Calculated properties

At the DFT (PBEsol) level, CaMgTi4O10 in #38 shows a volume of 13.8 Å³ per atom.
At the MACE-MPA-0 (machine-learned potential) level, TiCo2Al5 in #139 shows a volume of 13.8 Å³ per atom.
At the r2SCAN meta-GGA level, SrAgPb in P-62m shows a volume of 28.3 Å³ per atom.
At the DFT-LDA level, chalcopyrite zinc tin arsenide (under biaxial strain of +1.5% in the (001) plane) shows a volume of 24.8 Å³ per atom. Experiment gives unstrained ZnSnAs2 (I-42d) a volume of 25.04 Å³/atom (diffraction).
According to rev-vdW-DF2, selenium dioxide in #225 has a volume of 10.9 Å³ per atom. As measured, SeO2 (P42/mbc) has a volume of 14.58 Å³/atom (139 K, diffraction).
At the MS-PBEl level, CaFeCoC2 in #119 shows a volume of 11.7 Å³ per atom.
At the rev-vdW-DF2 level, copper(II) metaarsenite in #135 shows a volume of 15.0 Å³ per atom. In the lab, it shows a volume of 14.65 Å³/atom (diffraction).
According to DFT (PBEsol), perovskite cadmium titanate in #62 has a volume of 10.9 Å³ per atom. As measured, CdTiO3 (Pna21) has a volume of 11.03 Å³/atom (diffraction).
According to CHGNet 0.3.0 (machine-learned potential), Cu2GaMnSe4 in #42 has a volume of 22.4 Å³ per atom.
According to r2SCAN meta-GGA, Ag2TlFeS4 in #82 has a volume of 23.3 Å³ per atom.
According to r2SCAN+rVV10+SOC, SrPdAl3 in #107 has a volume of 20.7 Å³ per atom.
At the r2SCAN meta-GGA level, Zr4CrFe3 in #123 (remark: doubtful: the cell isn't fully relaxed) shows a volume of 16.7 Å³ per atom.
At the rev-vdW-DF2 level, Hf2Zr2S5Se3 in Pm shows a volume of 23.3 Å³ per atom.
According to rev-vdW-DF2, CuAg3Mo2Te8 in #22 (under biaxial strain of +1% in the (010) plane) has a volume of 30.9 Å³ per atom.
According to DFT (PBEsol), cubic CaVO3 in Pm-3m (remark: doubtful) has a volume of 10.6 Å³ per atom.
At the DFT (PBEsol) level, VPd2Au in R-3m shows a volume of 14.8 Å³ per atom.
At the rev-vdW-DF2 level, rocksalt zinc oxide shows a volume of 10.0 Å³ per atom. In experiments on ZnO (P63mc), the volume is 11.90 Å³/atom (293 K, diffraction).
At the r2SCAN meta-GGA level, Hf3BN2 in #71 shows a volume of 12.3 Å³ per atom.
According to GAM, MgPb5Se2Te4 in #156 has a volume of 42.5 Å³ per atom.
At the r2SCAN meta-GGA level, YbZnSbF in #129 shows a volume of 19.0 Å³ per atom.
According to PET-OMat-S (machine-learned potential), Ge3SnC4 in Pm has a volume of 14.8 Å³ per atom.
At the r2SCAN+D3(BJ) level, phosphorus trifluoride in #40 (P = 8 GPa) shows a volume of 12.0 Å³ per atom.
At the PET-OMAD-S (machine-learned potential) level, ordered CoPSe0.75S0.25 in #146 (under biaxial strain of +1% in the (11-20) plane) shows a volume of 13.9 Å³ per atom.
At the SevenNet-0 (machine-learned potential) level, Fe7Cr6 in #166 (under biaxial strain of +2% in the (0001) plane) shows a volume of 11.6 Å³ per atom.
According to PET-OMat-S (machine-learned potential), Cs2InCrBr6 in Fm-3m (remark: not the ground state) has a volume of 36.6 Å³ per atom.
At the HSE06 hybrid DFT level, LiCa5Zn5Sn in #44 shows a volume of 24.3 Å³ per atom.
At the HSE06 hybrid DFT level, Ir3WO8 in #71 shows a volume of 10.8 Å³ per atom.
At the MACE-MPA-0 (machine-learned potential) level, HfTaNb in P3m1 shows a volume of 19.5 Å³ per atom.
At the r2SCAN meta-GGA level, Pd2Al in #194 shows a volume of 14.5 Å³ per atom.
At the PET-OMat-S (machine-learned potential) level, Zr3NbAl2C2 in P3m1 (+1% biaxial strain in the (0001) plane) shows a volume of 16.9 Å³ per atom.
According to HSE06 hybrid DFT, V6WFe in Amm2 (+0.5% biaxial strain in the (001) plane) has a volume of 13.0 Å³ per atom.
At the DFT (PBEsol) level, Cs2NiBr5 in #123 shows a volume of 35.1 Å³ per atom.